Computed values

Compound & Symmetry & System & Method & Remark & Result & measured \\
\hline
Ti$_{5}$WGe$_{2}$Si$_{2}$(100) surface & Cmmm & 3.5 Å slab & PET-OMAD-S (machine-learned potential) & - & surface energy γ 1.96 J m-2 & - \\
CaPdAgZn(11-20) surface & R3m & 4.4 Å slab & DFT-PBEsol & - & surface energy γ 0.99 J m-2 & - \\
K4H4Se2Mo5O23 & C2 & F substituting for O (site 1 of 24), 1 in 46 & TM & - & total spin magnetic moment of the cell 1 μB; largest atomic spin magnetic moment 0.759 μB & - \\
Sr2Pt3AgSb4 & C222 & K substituting for Sr, 1 in 6 & DFT-r2SCAN & - & unit cell dimension a 6.646 Å; b 6.659 Å; unit cell dimension c 10.81 Å; mean distance between the dopant and its 16 nearest neighbours 3.596 Å; change in average atomic volume 0.196 % & - \\
cubic Laves phase TiCo$_{2}$ & - & Ir atom occupying a Co lattice site, substitution level 1/16 & DFT-r2SCAN & - & substitution energy E$_{sub}$ -0.77 eV & - \\
TiNb3C2P2 & P3m1 & Se substituting for P (next to 3 Nb and 3 Ti), 1 in 8 & DFT-r2SCAN & - & mean density of states in a window of roughly ±0.4 eV centred on E$_{F}$ 0.303 states/eV per atom & - \\
PtAgCuAl$_{9}$ & P4mm & neutral interstitial C, 48-atom simulation cell & DFT-r2SCAN & - & largest atomic shift in the host crystal 0.082 Å & - \\
Fe3Co7Pd2 & Pmmm & neutral H interstitial, 36-atom cell & DFT-r2SCAN & doubtful: two programs disagree under PBEsol & largest atomic spin magnetic moment 3.090 μB & - \\
CuBS$_{2}$ & I-42d & Pb atom occupying a Cu lattice site, 10% Pb doping & DFT-HSE06 & - & calculated width of the largest electronic gap close to E$_{F}$ 1.913 eV; calculated gap between the highest occupied and lowest unoccupied levels 0.000 eV & undoped CuBS2 (I-42d): band gap 3.61 eV (powder, UV-Vis diffuse reflectance) \\
Y$_{3}$AgCu$_{2}$(110) surface & P4/mmm & 4.9 Å slab & DFT-PBEsol & - & WF 3.20 eV & - \\
V-phase Sc$_{2}$AlSi$_{2}$(100) surface & - & 16.4 Å slab & r²SCAN+rVV10 & - & WF 3.62 eV & - \\
CsLiTlBi & R3m & - & PET-MAD-S 1.6 (machine-learned potential) & - & VRH shear modulus G 10.03 GPa; E$_{Hill}$ 25.27 GPa; C$_{11}$ 33.16 GPa; C$_{12}$ 12.88 GPa; C$_{13}$ 9.64 GPa; C$_{33}$ 28.42 GPa & - \\
CdZn$_{7}$S$_{6}$Se$_{2}$ & P1 & P atom occupying a Se lattice site (next to 4 Zn), substitution level 1/4 & DFT-r2SCAN & - & calculated width of the largest electronic gap close to E$_{F}$ 1.885 eV; calculated gap between the highest occupied and lowest unoccupied levels 0.000 eV & - \\
Ba4PoI4 & C2/m & (001) surface, 10.4 Å film & DFT-PBEsol & - & calculated band-gap energy 0.00 eV & - \\
Al$_{8}$Ge & I4/mmm & Ga atom occupying an Al lattice site (next to 11 Al and 1 Ge), substitution level 1/24 & DFT-PBEsol & - & mean density of states in a window of roughly ±0.4 eV centred on E$_{F}$ 0.434 states/eV per atom & - \\
CoPt$_{2}$Cu & - & thin (110)-oriented layer, roughly 8 Å in thickness, outermost Co sites occupied by Ir & vdW-DF2 & - & WF 5.71 eV & - \\